Computed values

Task: estimate the r2SCAN result for HfZrO4 (space group P-4m2, #115).
Answer: electron effective mass 0.89 mₑ

Q: What does PBE give for RuCoPtNi (space group Pmmm) (remark: doubtful)?
A: The E_f is 0.1 eV atom⁻¹.

Q: What does PBE give for MgGeN2 (space group R3m, #160) (at 5 GPa)?
A: The minimum optical phonon frequency ω_min at the Γ point (imaginary modes negative) is 150.1 cm^-1.

Task: estimate the LAK result for WTaO4 (space group P-421m, #113) (+3% uniaxial strain along [100]).
Answer: density of states within about 0.4 eV of the Fermi energy 0.343 states/eV per atom

Q: What does PBE0 give for WSSe (space group P-6m2, #187) (-3% biaxial strain in the (0001) plane)?
A: The calculated direct gap Eg,dir is 2.760 eV.
Measurements on WSSe (alloy, P63/mmc) find an optical gap of 1.77 eV (1 layer, micro-photoluminescence peak).

Task: estimate the PBEsol result for SnC (space group R-3m).
Answer: density of states within about 0.2 eV of the Fermi energy 0.141 states/eV per atom

Q: What does WC give for NaNSe2 (space group Imm2, #44) (remark: doubtful: the gap is so narrow that the bands may be crossed or inverted)?
A: The calculated direct gap Eg,dir is 0.348 eV.

Q: What does PBE give for Sn2Ge3Se5 (space group C2/m, #12)?
A: The E_f is -0.3 eV atom⁻¹.

Q: What does AM05 give for Sr2TiFeO6 (space group Fm-3m) (on the lattice of Sr2HfFeO6)?
A: The density of states within about 0.2 eV of the Fermi energy is 0.329 states/eV per atom, the spin polarization near EF is 2.77 % and the maximum spin magnetic moment on a single atom is 2.644 Bohr magnetons.

Q: What does PBEsol give for β-cristobalite SiO2 (space group Fd-3m, #227) (at 3 GPa)?
A: The electron effective mass is 0.60 mₑ.
As measured, SiO2 (amorphous) has an electron mass of 0.5 m_e (film, tunnelling effective mass, thermally grown thin oxide, Fowler-Nordheim tunnelling).

Q: What does RPBE give for HgLiC12 (space group P6/mmm, #191) (remark: doubtful: it relaxed to a cell whose proportions differ from the given one's by over 8%)?
A: The density of states within about 0.4 eV of the Fermi energy is 0.135 states/eV per atom.

Task: estimate the PET-OMAD-S (machine-learned potential) result for Mo2WTaAs4 (space group Pmm2, #25).
Answer: E_f -0.3 eV atom⁻¹

Q: What does CHGNet 0.3.0 (machine-learned potential) give for AlScN2 (space group C2/m, #12) (+1.6% biaxial strain in the (010) plane)?
A: The volume is 10 A^3/atom.

Task: estimate the PET-OMat-S (machine-learned potential) result for MoWNb2O8 (space group C2/m, #12) (remark: doubtful: it relaxed to a cell whose proportions differ from the given one's by over 8%; without LO-TO splitting).
Answer: maximum zone-center phonon frequency (no LO-TO splitting) 701 cm^-1

Q: What does PBEsol give for Ga2AlN3 (space group P3m1) (+0.8% uniaxial strain along [0001])?
A: The static dielectric constant is 10.

Task: estimate the r2SCAN result for ZrSi3C2Ge2 (space group Cmm2, #35).
Answer: density of states within about 0.2 eV of the Fermi energy 0.192 states/eV per atom

Task: estimate the PBEsol result for CdZn2In2O6 (space group R3m) (+1.6% biaxial strain in the (11-20) plane, other dimensions held).
Answer: ⟨dNN⟩ 2.063 Å, min. In–1NN distance 2.010 Å and longest In bond length in the first coordination shell 2.281 Å

Task: estimate the SevenNet-l3i5 (machine-learned potential) result for TaInN2O (space group C2/m, #12) (at 12 GPa).
Answer: volume 12 A^3/atom

Task: estimate the mBJ result for AlGe2TaO6 (space group Fm-3m, #225) (at 4 GPa).
Answer: calculated bandgap energy 2.9 eV

Task: estimate the PBE result for HoCo3Ga2 (space group P6/mmm).
Answer: volume 15 A^3/atom

Task: estimate the PET-OMat-S (machine-learned potential) result for AlIn2P3 (space group P3m1, #156).
Answer: C44 31.60 GPa, ν (Hill average) 0.271, Vickers hardness (empirical model) 5.347 GPa, polycrystalline longitudinal elastic wave velocity vl 5.338 km s⁻¹, polycrystalline transverse sound velocity 2.992 km s⁻¹ and θD^el 341.6 K

Task: estimate the LDA result for BiAg2PO6 (space group R3, #146) (+1.2% uniaxial strain along [0001]).
Answer: cell parameter a 5.237 Å, cell parameter along the c axis 15.28 Å, crystal density 7.573 g/cm³, ⟨dNN⟩ 1.868 Å, min. Ag–1NN distance 2.228 Å and longest Ag bond length in the first coordination shell 2.429 Å

Task: estimate the rev-vdW-DF2 result for Au2Rb5CsGe8 (space group Pmm2, #25) (-2.4% biaxial strain in the (001) plane).
Answer: calculated bandgap energy 0.8 eV

Task: estimate the PBE result for Sc3Al2N5 (space group R-3m) (-1.5% biaxial strain in the (0001) plane).
Answer: cell parameter a 3.034 Å, cell parameter along the c axis 37.86 Å, crystal density 4.274 g/cm³, ⟨dNN⟩ 2.145 Å, min. Al–1NN distance 2.085 Å and longest Al bond length in the first coordination shell 2.107 Å

Task: estimate the PBE0@PBE result for ferroelectric orthorhombic HfO2 (+2.4% biaxial strain in the (001) plane).
Answer: calculated direct gap Eg,dir 7.296 eV
As measured, unstrained HfO2 (monoclinic, P21/c) has a smallest direct gap of 5.61 eV (powder, 300 K, diffuse reflectance).

Task: estimate the r2SCAN result for ZnCd2Hg3S3Te3 (space group Cm) (-0.5% biaxial strain in the (001) plane).
Answer: volume 29 A^3/atom

Q: What does PBEsol give for Ga3P2Sb (space group I-4m2) (-1.5% biaxial strain in the (110) plane)?
A: The total energy per atom referenced to zero strain is 3.975 meV atom⁻¹ and the average in-plane stress (tensile positive) is -1.848 GPa.

Q: What does r2SCAN+rVV10 give for SnGe3Si2N8 (space group Pm) (+2.25% shear strain between [001] and [010])?
A: The calculated bandgap energy is 2.7 eV.

Q: What does revPBE give for PbBF4I (space group F-43m, #216)?
A: The volume is 19 A^3/atom.

Task: estimate the PBEsol result for Si5C4Ge (space group I-4m2, #119) (+1.5% uniaxial strain along [001], other dimensions held) (remark: doubtful: the k-mesh, or the interpolation on it, may be too coarse).
Answer: density of states within about 0.2 eV of the Fermi energy 0.137 states/eV per atom

Q: What does PBE give for Ho2Co3Si10 (space group P4/mbm)?
A: The E_f is -0.3 eV atom⁻¹.

Task: estimate the HSE06 result for AlYBN3 (space group P3m1, #156).
Answer: calculated bandgap energy 2.6 eV